Benchmark for Na6(PO4)2·H2O (C2/c)

### Volume
| source | value | notes |
|---|---|---|
| the RPA on the volume (on PBEsol's orbitals) | 11.31 Å³/atom | calculated |
| r2SCAN+rVV10 | 10.93 Å³/atom | calculated |
| r²SCAN | 11.12 Å³/atom | calculated |
| measured | 11.35 Å³/atom | diffraction |